Simulation summary

Experiment gives ILi (Fm-3m) a band gap of 5.9 eV. With r²SCAN, we obtain for ILi in P-3m1 a computed E_gap of 4.90 eV.

With HSE, we obtain for Ca4Cl5P in C2/m (uniaxially strained by -1% along [100]) a computed E_gap of 2.85 eV.

In the lab, B2V (P6/mmm) shows a band gap of 0 eV (a metal, no gap). Calculations on hexagonal B2V with BEEF-vdW yield a computed E_gap of 0.00 eV.

With PBE0, we obtain for Sr2H4SeS3 in Cm (-3% uniaxial strain along [001]) a computed E_gap of 4.96 eV.

With rev-vdW-DF2, we obtain for Hf2Si in I4/mcm a computed E_gap of 0.00 eV.

Calculations on ZnAg5 in P4/mmm with HSE yield a computed E_gap of 0.00 eV.

Calculations on BeHg2Se3 in Cmc21 with HSE yield a computed E_gap of 1.19 eV.

Calculations on HfHgSe2 in P3m1 with WC yield a computed E_gap of 0.52 eV.

Calculations on NaLuPoTe in R-3m (2 + 2 superlattice) with DD-r2SCANH yield a computed E_gap of 2.11 eV.

With r²SCAN, we obtain for ordered Ta0.5Nb0.5Mo3 in P4/mmm (under biaxial strain of +2% in the (100) plane) a computed E_gap of 0.00 eV.

Calculations on B2 TiCu in Pm-3m with TPSS yield a computed E_gap of 0.00 eV.

Calculations on VWRhPt in Pmmm with HSE yield a computed E_gap of 0.00 eV.

In experiments on CdS (P63mc) at ambient pressure, the band gap is 2.4 eV (295 K). Calculations on wurtzite CdS (at a pressure of 3 GPa) with DD-r2SCANH yield a computed E_gap of 2.69 eV.

Calculations on Ag2Rh3Sb in P-3m1 (under biaxial strain of +2.4% in the (0001) plane) with HSE yield a computed E_gap of 0.00 eV.

Calculations on HgMn3Se2Te2 in P3m1 with PBEsol+SOC (remark: not the ground state) yield a computed E_gap of 0.00 eV.

Calculations on InKMg2S4 in I-42m (with the lattice vectors of Mg2AgInS4) with HSE yield a computed E_gap of 3.83 eV.

Calculations on Zr3Au6Fe2Co in C2/m with PBEsol+DMFT yield a computed E_gap of 0.00 eV.

With r2SCANh, we obtain for Ag2CdGeS2Se2 in Fmm2 a computed E_gap of 1.09 eV.

With GGA-PBEsol, we obtain for InGa2BAs4 in R3m (-1.6% biaxial strain in the (0001) plane) a computed E_gap of 0.00 eV.

Calculations on Ag2PbS4Zn in I-4 with HSE yield a computed E_gap of 0.80 eV.

Calculations on MgCdSn2P2As2 in P1 (+3% uniaxial strain along [100]) with DFT-LDA yield a computed E_gap of 0.21 eV.

With HSE, we obtain for Hf2S3Se3W in P3m1 a computed E_gap of 0.00 eV.

With HSE12s, we obtain for ordered KNa0.5Li0.5S0.5Se0.5 in Pmm2 (under biaxial strain of +1% in the (100) plane) a computed E_gap of 3.45 eV.

With HSE, we obtain for Au2Si2Y in I4/mmm (under +6.75% shear between [110] and [001]) a computed E_gap of 0.00 eV.